Al3Ga3WO12 (R3), at 3 GPa / PBEsol / average volume per atom: 9.4 Å³/atom
Ba2SrSn3O9 (P4/mmm) / r2SCAN / average volume per atom: 13.9 Å³/atom
Ag5NiSn2 (Pmm2), +0.8% uniaxial strain along [001] / LDA / average volume per atom: 16.7 Å³/atom
LuF<sub>3</sub> (#164), uniaxial strain ∥ [0001]: -3.6% / SevenNet-0 (machine-learned potential) / average volume per atom: 13.3 Å³/atom
ordered Sn<sub>0.375</sub>Si<sub>0.625</sub> (#160) / GFN1-xTB (tight binding) / average volume per atom: 25.8 Å³/atom
NbV (#65) / vdW-DF-cx / average volume per atom: 15.5 Å³/atom
AuAlO2 (R-3m), started as C2/m / MACE-MPA-0 (machine-learned potential) / average volume per atom: 11.5 Å³/atom
PVO<sub>4</sub> (#65), (001) in-plane biaxial strain of +2.4% / PBEsol / average volume per atom: 8.8 Å³/atom; vs observed: unstrained PVO4 (Cmcm): volume 10.65 Å³/atom (diffraction)
InGa4P5 (I-4m2) / r2SCAN / average volume per atom: 21.3 Å³/atom
rutile-type TaO<sub>2</sub> / SevenNet-0 (machine-learned potential) / average volume per atom: 12.0 Å³/atom; vs observed: TaO2 (I41/a): volume 11.31 Å³/atom (diffraction)
Ag<sub>5</sub>CuBi<sub>2</sub> (#25) / PET-MAD-S 1.6 (machine-learned potential) / average volume per atom: 19.9 Å³/atom
Nb2MoReS8 (Pmm2), +0.8% uniaxial strain along [100] / PBE+D3(BJ) / average volume per atom: 17.8 Å³/atom